At the PBE0+D3(BJ) level, the (112̄0) surface of wurtzite AgBr (t_film = 13.1 Å) shows an ionization potential of 7.39 eV. As measured, AgBr (Fm-3m) has an ionisation energy of 6 eV (p-type).

At the HSE06 level, the (0001) surface of 2H-Ge (hydrogen-terminated film, 13.4 Å thick) shows an ionization potential of 4.63 eV.

At the HSE06@PBE level, a sheet of GeSb2Te4 (remark: doubtful: the step to a band edge, which was taken from another method's bands, may not hold here) shows an ionization potential of 4.72 eV.

According to PBE, the (100) surface of InGa2As3 (space group Imm2) (6.1 Å film) has an ionization potential of 4.97 eV.

According to LDA, a sheet of 3R-MoS2 (space group R3m) (2 layers) (remark: doubtful) has an ionization potential of 5.65 eV. In experiments on MoS2 (2H monolayer, P63/mmc), the ionisation energy is 6.02 eV (monolayer, UPS).

According to PBE, the (11-20) surface of hexagonal La2O3 (space group P-3m1) (9.8 Å film) has an ionization potential of 3.84 eV.

According to HSE06@PBE, a two-dimensional (2D) nanosheet of 3R-GaSe (2 layers thick) has an ionization potential of 5.85 eV. Measurements on GaSe (phase not stated) find an ionisation energy of 5.4 eV.

According to HSEsol, a (010) surface slab of ScIn₂AlN₄ (approximately 8 Å thick, indexed in the ordered unit cell, with As on the outermost N sites) has an ionization potential of 6.11 eV.